Calculated properties

Compound & Space group & System & Theory & Result & measured \\
\hline
WZ InAs & - & - & GGA-PBE & atomic volume 29.6 Å³/atom & InAs (F-43m): volume 27.79 Å³/atom (diffraction) \\
Ni₃Pt & C2/m & uniaxially strained by +0.5% along [001] & GGA-PBE & computed E_g 0.00 eV & - \\
Ni₃Li₂SbO₈ & R-3m & (0001) plane strained biaxially by +4.5% & GGA-PBEsol & net magnetic moment μ 0.21 μB per atom & - \\
ZnCdMgO₃ & P2₁ & biaxially strained by +3% in the (001) plane, cell otherwise fixed & vdW-DF-C09 & reciprocal of the direction-averaged inverse hole effective mass 0.673 m_0 & - \\
SnSiO₄ & C2 & - & HSE06@PBE & computed E_g 5.05 eV & - \\
Ga₄Ru₃ & C2/m & (100) plane strained biaxially by -1% & GGA-PBEsol & a-axis lattice constant 11.79 Å; length of lattice vector b 4.027 Å; unit cell dimension c 5.046 Å; density ρ 8.591 g/cm^3; mean nearest-neighbour distance 2.518 Å; minimum distance from Ga to its nearest neighbors 2.511 Å & - \\
fluorite-type NiSi₂ & - & - & GFN1-xTB (tight binding) & compression modulus 97 GPa & - \\
PbSiGe₂ & P3m1 & - & PET-MAD-S 1.6 (machine-learned potential) & compression modulus 55 GPa & - \\